Computed values

| Compound | Space group | System | Method | Bulk elastic modulus [GPa] | expt. |
|---|---|---|---|---|---|
| B19 MgCd | - | - | PBEsol | 51 | - |
| Li2CuPb | F-43m | - | PET-OMat-S (machine-learned potential) | 45 | - |
| Ta2VCN2 | P3m1 | - | SevenNet-0 (machine-learned potential) | 273 | - |
| Na7LiS4 | P-43m | - | LDA | 34 | - |
| zinc-blende AlP | F-43m | at 3 GPa | PBEsol | 99 | AlP (F-43m) at ambient pressure: bulk modulus = 95 GPa |
| fcc scandium dihydride | - | - | LDA | 109 | bulk modulus = 114 GPa |
| Ru3Pd | Pm-3m | - | PBEsol | 310 | - |
| B2 IrAl | - | - | PBE | 230 | - |
| Zr2TaC2N | P-3m1 | - | r²SCAN | 274 | - |
| hcp silver | P63/mmc | - | PBEsol | 119 | Ag (Fm-3m): bulk modulus = 103.6 GPa (single crystal, from (C11+2C12)/3, ultrasonic) |
| TiWAlC | P63mc | - | PBEsol | 188 | - |
| gamma-titanium aluminide | P4/mmm | - | PBEsol | 120 | TiAl (γ, P4/mmm): bulk modulus = 111 GPa |
| HfNi2Si2 | I4/mmm | - | PBEsol | 191 | - |
| rock-salt lanthanum monosulfide | Fm-3m | - | r²SCAN | 85 | bulk modulus = 89 GPa |
| HfZr3N4 | P4/mmm | - | r²SCAN | 267 | - |
| AlB2-type vanadium diboride | - | - | PET-OMat-S (machine-learned potential) | 275 | bulk modulus = 286 GPa |
| defect chalcopyrite cadmium gallium telluride | - | - | PET-OMAD-S (machine-learned potential) | 29 | - |
| Ga2PN | P3m1 | - | PET-OMAD-S (machine-learned potential) | 108 | - |
| Al4P3As | R3m | - | PET-OMAD-S (machine-learned potential) | 79 | - |
| zinc-blende InAs | F-43m | - | PET-OMAD-S (machine-learned potential) | 54 | bulk modulus = 57.9 GPa (from measured elastic constants) |
| zinc-blende gallium antimonide | - | - | PBEsol | 52 | bulk modulus = 57 GPa |
| Ca3NSb | Pm-3m | - | PBEsol | 63 | - |
| Nb3Al5 | P4/mmm | - | PBEsol | 141 | - |
| CdZnSeTe | R3m | - | PET-OMAD-S (machine-learned potential) | 47 | - |